{"compound": "monoclinic Ga6PAs5", "space_group": "Cm", "system": "-1.5% (001) biaxial strain", "method": "HSE06@PBE", "theoretical smallest direct gap [eV]": 1.262}
{"compound": "tetragonal SrLaInO4", "space_group": "I4mm", "method": "GW (G0W0@PBE)", "theoretical smallest direct gap [eV]": 5.168}
{"compound": "cubic SnO2", "space_group": "Fd-3m", "method": "DFT-LDA", "theoretical smallest direct gap [eV]": 1.047, "experimental value": "SnO2 (P42/mnm): band gap = 3.6 eV (300 K, optical)"}
{"compound": "monoclinic La4CuAlO8", "space_group": "C2/m", "system": "-2.4% (010) biaxial strain", "method": "PBE+U", "theoretical smallest direct gap [eV]": 0.664}
{"compound": "AuHO2", "system": "two-dimensional structure", "method": "HSEsol", "theoretical smallest direct gap [eV]": 3.474}
{"compound": "calcite-type ZnCO3", "method": "GW (G0W0@PBE)", "theoretical smallest direct gap [eV]": 6.849}
{"compound": "RbLaTa2O7", "space_group": "P4/mmm", "method": "LAK", "theoretical smallest direct gap [eV]": 3.222}
{"compound": "trigonal CaCd2P2", "space_group": "P-3m1", "system": "-0.8% uniaxial deformation along [11-20]", "method": "HSE06@PBE", "theoretical smallest direct gap [eV]": 1.673, "experimental value": "unstrained CaCd2P2 (P-3m1): band gap = 1.58 eV (powder, photoluminescence)"}